SnSSe, ultrathin sheet by DFT-PBEsol → calculated minimum direct band gap 1.358 eV
LaAgO2 [R-3m] by DFT-PBE → ε(0) 12.5
ordered HfPtSe₁.₅S₂.₅, ultrathin sheet, +3% biaxial strain in its plane by DFT-PBE → electron affinity (EA) 4.69 eV
tetragonal RhCd₂ [P4/mmm, No. 123], +0.8% biaxial strain in the (001) plane by WC → DOS within ~0.2 eV of EF 0.376 states/eV per atom, average Fermi velocity 7.206 10⁵ m/s, strain energy Es 1.148 meV atom⁻¹, average in-plane normal stress (+ tensile, − compressive) 1.095 GPa
Ti2VIr3 [P3m1], at 6 GPa by DFT (LDA) → a 2.722 Å, c 12.82 Å, volumetric mass density 14.60 g cm⁻³, average nearest-neighbour interatomic distance 2.606 Å, average distance from the Ir site to its 12 nearest neighbors 2.697 Å
hexagonal ordered CuS₀.₅Te₀.₂₅Se₀.₂₅ [P6̄m2, No. 187] by DFT-r2SCAN → DOS within ~0.2 eV of EF 0.684 states/eV per atom
rock-salt AgBr [Fm-3m] by GW (G₀W₀@LDA) → calculated minimum direct band gap 3.689 eV [experiment: AgBr (phase not stated): smallest direct gap 4.44 eV (4.2 K, exciton peak plus binding energy, optical absorption)]
Si5CGe4 [R3m] by DFT-PBE → mean atomic volume 19.7 Å^3/atom
rutile titanium dioxide [P4₂/mnm, No. 136] by r²SCANh → calculated minimum direct band gap 3.094 eV [experiment: smallest direct gap 3.2 eV (rutile)]
hexagonal iron selenide [P6₃/mmc, No. 194] by DFT-PBE → DOS within ~0.2 eV of EF 1.005 states/eV per atom, average Fermi velocity 2.992 10⁵ m/s, degree of spin polarisation around EF -34.46 %, maximum local spin moment 2.150 μB
hexagonal CsVI₃ [P6₃/mmc, No. 194], spins alternating (10-10) planes by DFT-r2SCAN → mean atomic volume 40.6 Å^3/atom [experiment: CsVI3 (P63/mmc): volume 38.72 Å³/atom (diffraction)]
tetragonal Na₂Li₂OI₂ [I4/mmm, No. 139] by HSE06@PBE → calculated minimum direct band gap 4.665 eV
w-boron nitride, +2% biaxial strain in the (10-10) plane by DFT-PBEsol → mean atomic volume 6.1 Å^3/atom [experiment: unstrained BN (F-43m): volume 5.91 Å³/atom (diffraction)]
orthorhombic WTiO₄ [Cmmm, No. 65], +3.6% uniaxial strain along [100] by DFT-PBE → a 6.926 Å, lattice constant b 6.942 Å, c 2.831 Å, volumetric mass density 7.215 g cm⁻³, average nearest-neighbour interatomic distance 2.017 Å, shortest O–neighbor distance in the first coordination shell 2.014 Å
cubic indium nitride, +3% biaxial strain in the (111) plane by GFN1-xTB (tight binding) (remark: without LO-TO splitting) → top zone-centre optical mode 415 cm-1 [experiment: InN (F-43m): highest zone-centre phonon 457 cm⁻¹ (film, Raman scattering)]
trigonal ScGe₂SbSe₅ [P3m1, No. 156] by DFT-HSE06 → calculated minimum direct band gap 0.992 eV